We ran DFT (LDA) on orthorhombic Fe2PtPd (Pmm2) (constrained to the Fe2PtNi lattice) and found that its density of states within about 0.4 eV of the Fermi level is 0.897 states/eV per atom, its spin polarisation near the Fermi level is -22.34 % and its largest spin moment on one atom is 2.895 μB.

We ran GW (G₀W₀@PBEsol) on trigonal Ga3AlN4 (P3m1) ((0001) biaxial strain, ε_∥ = +1%, ε_⊥ = 0) and found that its calculated band gap is 3.67 eV. In experiments on Ga3AlN4 (alloy, P63mc), the band gap is 3.95 eV (film, 106 nm, 300 K, spectroscopic ellipsometry).

We ran DFT-PBEsol on zinc-blende SiGe and found that its volume is 21.3 Å³ per atom.

When trigonal Mn2PBr (P3m1) is calculated with optB88-vdW, the density of states at the Fermi level is 0.517 states/eV per atom, the mean Fermi velocity is 1.792 10⁵ m/s, the spin polarisation near the Fermi level is -41.13 % and the largest spin moment on one atom is 3.609 μB.

When trigonal TaWMo2N4 (P3m1) (ε_[0001] = +0.5%, uniaxial) is calculated with PET-OMat-S (machine-learned potential), the volume is 10.3 Å³ per atom.

We ran DFT-PBEsol on ZrSiO4 (I41/amd) (-3% uniaxial strain along [110]) and found that its mean electronic relative permittivity is 4.230 and its long-wavelength refractive index (mean over directions) is 2.057. Experimentally, unstrained ZrSiO4 (zircon, I41/amd) has an electronic permittivity of 3.84 (above 10^12 Hz) and a refractive index of 1.95 (average).

When 3C-SiC (F-43m) is calculated with DFT (LDA) (remark: doubtful: it includes the strain energy of another functional's geometry), the energy relative to the Pmma structure is -755.0 meV/atom.

We ran DFT-PBE on orthorhombic Cu3TaAs2I2 (Cmm2) ((010) biaxial strain, ε = -1.5%) and found that its mean electron effective mass is 0.89 electron masses.

When MgTa2O6 (P42/mnm) (at 16 GPa) is calculated with DFT-PBEsol, the mean electron effective mass is 1.31 electron masses.

We ran SevenNet-l3i5 (machine-learned potential) on ZnMnTe2 (Pmmm) (+0.75% biaxial strain in the (010) plane) and found that its volume is 24.0 Å³ per atom.

We ran PET-OMat-S (machine-learned potential) on trigonal InBN2 (P3m1) (remark: without LO-TO splitting) and found that its highest zone-center phonon frequency is 1126 cm⁻¹.

We ran PET-OMAD-S (machine-learned potential) on monoclinic SnSi3O8 (P2/m) (ε_[001] = +0.75%, uniaxial) and found that its volume is 8.9 Å³ per atom.

We ran PET-OMat-S (machine-learned potential) on tetragonal CdAl7 (P4/mmm) and found that its shear modulus (Hill average) is 18.50 GPa, its Young's modulus (Hill average) is 50.99 GPa, its elastic constant C11 is 92.00 GPa, its elastic constant C12 is 63.41 GPa, its elastic constant C13 is 54.45 GPa and its elastic constant C33 is 100.6 GPa.

When a free-standing 2D crystal of W3S5Se (uniaxial strain of +2.25% parallel to the shortest primitive vector) is calculated with DFT-PBEsol (remark: doubtful), the hole mass (harmonic mean over directions) is 0.408 m_e.

We ran GFN1-xTB (tight binding) on Ge (Ia-3) and found that its volume is 22.6 Å³ per atom. In experiments on Ge (Fd-3m), the volume is 22.63 Å³/atom (diffraction).

We ran DFT-PBE on hexagonal SbPbS2 (P6_3/mmc) and found that its volume is 28.6 Å³ per atom.

We ran PET-MAD-S 1.6 (machine-learned potential) on monoclinic TiWAl6 (C2/m) and found that its shear modulus (Hill average) is 96.77 GPa, its Young's modulus (Hill average) is 231.7 GPa, its Poisson's ratio (Hill average) is 0.197, its longitudinal speed of sound in a polycrystal is 6.896 km/s, its transverse speed of sound in a polycrystal is 4.235 km/s and its elastic Debye temperature is 562.5 K.

When tetragonal MgCdTe2 (I-42d) is calculated with HSE06@PBE, the calculated band gap is 2.34 eV.

We ran rev-vdW-DF2 on PbC3 (P-4m2) and found that its volume is 12.2 Å³ per atom.

When Y2Sc2InN5 (R3m) (+1.5% biaxial strain in the (0001) plane, other dimensions held) is calculated with DFT-PBEsol, the mean electron effective mass is 0.35 electron masses.

When 4H-Cu (P6_3/mmc) is calculated with DFT (LDA), the lattice constant a is 2.489 Å, the lattice constant c is 8.121 Å, the density is 9.686 g/cm³, the mean distance to the nearest neighbour is 2.487 Å, the shortest distance from Cu to its first shell of neighbours is 2.487 Å and the longest distance from Cu to its first shell of neighbours is 2.489 Å. In experiments on Cu (Fm-3m), the density is 8.89 g/cm³ (rolled).

We ran DFT-PBE on LaPdGa2 (Cmmm) (-3% uniaxial strain along [001]) and found that its density of states within about 0.2 eV of the Fermi level is 0.659 states/eV per atom, its energy relative to the unstrained cell is 5.852 meV/atom and its uniaxial stress, positive in tension is -2.187 GPa.

We ran DFT-PBE on Hf2InC MAX phase (uniaxial ε_[1-100] = +2.4%, ε_⊥ = 0) and found that its density of states within about 0.2 eV of the Fermi level is 0.250 states/eV per atom, its energy relative to the unstrained cell is 8.494 meV/atom and its uniaxial stress, positive in tension is 6.165 GPa.

We ran PBEsol+D3(BJ) on a free-standing 2D crystal of Bi2S3 (ε_biax = +1% in plane) and found that its hole mass (harmonic mean over directions) is 0.568 m_e, its energy relative to the unstrained cell is 1.291 meV/atom and its mean in-plane stress, positive in tension is 0.597 N/m.

We ran DFT-PBE on GeSi11 (Cm) and found that its density is 2.554 g/cm³, its mean distance to the nearest neighbour is 2.370 Å, its lattice constant a is 16.91 Å, its lattice constant b is 3.882 Å, its lattice constant c is 7.764 Å and its β of the conventional cell is 103.3 °.

When B2NAs (R3m) is calculated with PW91, the volume is 10.0 Å³ per atom.

When a sheet of Bi2Te3 (+1% biaxial strain in its plane) is calculated with PW91, the energy relative to the unstrained cell is 1.419 meV/atom and the mean in-plane stress, positive in tension is 0.696 N/m.

We ran DFT-PBE on tetragonal CsGaF4 (I-4m2) and found that its hole mass (harmonic mean over directions) is 6.552 m_e, its shear modulus (Hill average) is 4.18 GPa, its Young's modulus (Hill average) is 11.24 GPa, its elastic constant C11 is 21.14 GPa and its elastic constant C12 is 11.83 GPa.

We ran MACE-MPA-0 (machine-learned potential) on cubic Ba2OsAlSe6 (Fm-3m) and found that its elastic constant C11 is 81.53 GPa, its elastic constant C12 is 36.69 GPa and its elastic constant C44 is -16.37 GPa.

When γ-TiCu (P4/nmm) (at 6 GPa) is calculated with DFT-PBEsol, the density of states within about 0.2 eV of the Fermi level is 0.574 states/eV per atom, the mean Fermi velocity is 3.927 10⁵ m/s and the melting point is 1314 K. Experimentally, TiCu (P4/nmm) at ambient pressure has a melting point of 1244 K (differential scanning calorimetry).

We ran DFT-r2SCAN on rhombohedral SnSi4C5 (R3m) (at 9 gigapascals) and found that its volume is 11.0 Å³ per atom.

We ran DFT-PBEsol on orthorhombic Co2NiCu (Imm2) (under +3.6% shear between [100] and [010]) and found that its density of states within about 0.2 eV of the Fermi level is 1.088 states/eV per atom, its mean Fermi velocity is 2.559 10⁵ m/s, its spin polarisation near the Fermi level is -71.17 %, its largest spin moment on one atom is 1.625 μB, its energy relative to the unstrained cell is 3.027 meV/atom and its shear stress is 2.528 GPa.